## ZnSc2S4 [Fd-3m]
r²SCAN0 results
length of lattice vector a: 10.487 Å
lab value: a = 10.483 Å (spinel)

## red bronze KMo$_{3}$O$_{9}$ [C2/m, monoclinic]
PBE results
length of lattice vector a: 15.515 Å
b-axis lattice constant: 7.696 Å
lattice parameter c: 6.475 Å
angle β between lattice vectors a and c: 92.62 degrees

## PrLuSe3 [Cmcm]
PBE results
length of lattice vector a: 4.048 Å
b-axis lattice constant: 13.160 Å
lattice parameter c: 10.000 Å
lab value: a = 4.005, b = 12.996, c = 9.865 Å (193 K, diffraction, on the paper's own axes)

## CoPt3 [Pm-3m]
r²SCAN0 results
length of lattice vector a: 3.879 Å
lab value: a = 3.84 Å (L1_2)

## CsSnI$_{3}$ [Pnma, orthorhombic]
HSE06 results
remark: it relaxed far from the starting structure
length of lattice vector a: 8.906 Å
b-axis lattice constant: 12.453 Å
lattice parameter c: 8.617 Å
lab value: a = 10.35, b = 4.763, c = 17.684 Å (300 K, X-ray diffraction, on the paper's own axes)

## B19 TiPt
LAK results
length of lattice vector a: 4.641 Å
b-axis lattice constant: 2.802 Å
lattice parameter c: 4.896 Å
lab value: a = 4.59 Å (powder, X-ray diffraction, on the paper's own axes)

## A15 Nb3Sn [Pm-3n]
revPBE+D3 results
length of lattice vector a: 5.221 Å
lab value: a = 5.29 Å (X-ray diffraction)

## BiCdO$_{2}$Cl [P2$_{1}$/m, monoclinic]
PBEsol results
length of lattice vector a: 6.062 Å
b-axis lattice constant: 4.165 Å
lattice parameter c: 7.531 Å
angle β between lattice vectors a and c: 99.70 degrees
lab value: a = 7.588, b = 4.14, c = 6.059 Å (293 K, powder X-ray diffraction, on the paper's own axes)

## In2BP3O12 [P63/m]
MS2 results
length of lattice vector a: 8.185 Å
lattice parameter c: 7.787 Å
lab value: a = 8.17, c = 7.737 Å (293 K, diffraction)

## K3SmGa3B12S12I [P6322]
LAK results
length of lattice vector a: 12.937 Å
lattice parameter c: 9.413 Å
lab value: a = 12.921, c = 9.318 Å (293 K, diffraction)

## L12 Zr$_{3}$Al
revPBE+D3 results
length of lattice vector a: 4.298 Å
lab value: a = 4.373 Å (L1_2)

## beta-brass (CuZn) [Pm-3m]
revPBE+D3 results
length of lattice vector a: 2.885 Å
lab value: a = 2.956 Å (CsCl type (B2))

## CsCuZrS$_{3}$ [Cmcm, orthorhombic]
BLYP results
length of lattice vector a: 3.890 Å
b-axis lattice constant: 16.023 Å
lattice parameter c: 10.082 Å
lab value: a = 3.781 Å (single crystal, 293 K, single-crystal X-ray diffraction, on the paper's own axes)

## Na [Im$\bar{3}$m, cubic]
BLYP results
length of lattice vector a: 4.206 Å
lab value: a = 4.291 Å (bcc)

## green phase BaTm$_{2}$CuO$_{5}$
r²SCAN+D3 results
length of lattice vector a: 11.970 Å
b-axis lattice constant: 5.577 Å
lattice parameter c: 7.009 Å
lab value: a = 12.095, b = 5.6, c = 7.06 Å (diffraction, on the paper's own axes)

## tetragonal PbTiO3 [P4mm]
revTPSS results
length of lattice vector a: 3.916 Å
lattice parameter c: 4.080 Å
lab value: a = 3.904, c = 4.151 Å (tetragonal)

## Ni$_{3}$B [Pnma, orthorhombic]
B3LYP results
length of lattice vector a: 5.119 Å
b-axis lattice constant: 6.724 Å
lattice parameter c: 4.427 Å
lab value: a = 5.227, b = 6.613, c = 4.39 Å (powder XRD, on the paper's own axes)

## Re2P [Pnma]
BLYP results
length of lattice vector a: 5.615 Å
b-axis lattice constant: 3.019 Å
lattice parameter c: 10.315 Å
lab value: a = 5.54, b = 2.939, c = 10.04 Å (diffraction, on the paper's own axes)

## zinc-blende CuI
r²SCAN results
length of lattice vector a: 6.051 Å
lab value: a = 6.04 Å (cF8)

## AlB2-type HoB$_{2}$
vdW-DF3-opt2 results
length of lattice vector a: 3.266 Å
lattice parameter c: 3.815 Å
lab value: a = 3.281, c = 3.813 Å (AlB2 type, polycrystal, X-ray diffraction)

## α-AgGaO2 [R-3m]
HSE06+D3 results
length of lattice vector a: 2.964 Å
lattice parameter c: 18.457 Å
lab value: a = 2.991, c = 18.555 Å (3-layer polytype, powder XRD)

## InF3 [R-3c]
PBE0 results
length of lattice vector a: 5.631 Å
lattice parameter c: 14.373 Å
lab value: a = 5.41, c = 14.377 Å (diffraction)

## Ni$_{2}$TiSn [Fm$\bar{3}$m, cubic]
vdW-DF3-opt2 results
length of lattice vector a: 6.076 Å
lab value: a = 6.09 Å

## chalcopyrite AgInTe$_{2}$
r²SCANh results
length of lattice vector a: 6.514 Å
lattice parameter c: 12.794 Å
lab value: a = 6.419, c = 12.59 Å (chalcopyrite)

## BaLa2In2Se7 [Pbam]
revPBE results
length of lattice vector a: 12.424 Å
b-axis lattice constant: 13.234 Å
lattice parameter c: 4.268 Å

## vacancy-ordered double perovskite Cs$_{2}$TeI$_{6}$
rev-vdW-DF2 results
length of lattice vector a: 11.683 Å
lab value: a = 11.72 Å (cubic)

## anti-CdI2-type Ta$_{2}$C
optB86b-vdW results
length of lattice vector a: 3.108 Å
lattice parameter c: 4.939 Å
lab value: a = 3.104, c = 4.939 Å (anti-CdI2 type, neutron powder diffraction)

## Bi$_{2}$MoO$_{6}$ [P2$_{1}$/c, monoclinic]
PBE0 results
length of lattice vector a: 17.364 Å
b-axis lattice constant: 22.671 Å
lattice parameter c: 5.646 Å
angle β between lattice vectors a and c: 90.55 degrees

## C15 ZrMo$_{2}$
HSE06+D3 results
length of lattice vector a: 7.459 Å
lab value: a = 7.596 Å (C15)

## cubic LuH$_{2}$
BLYP results
length of lattice vector a: 5.069 Å
lab value: a = 5.033 Å (fluorite type)

## 3R-CuAlO$_{2}$
BLYP results
length of lattice vector a: 2.912 Å
lattice parameter c: 17.208 Å
lab value: a = 2.854, c = 16.926 Å (delafossite, single crystal, hexagonal setting, single-crystal X-ray diffraction)

## ErAu [Pm$\bar{3}$m, cubic]
LAK results
length of lattice vector a: 3.594 Å
lab value: a = 3.527 Å (diffraction)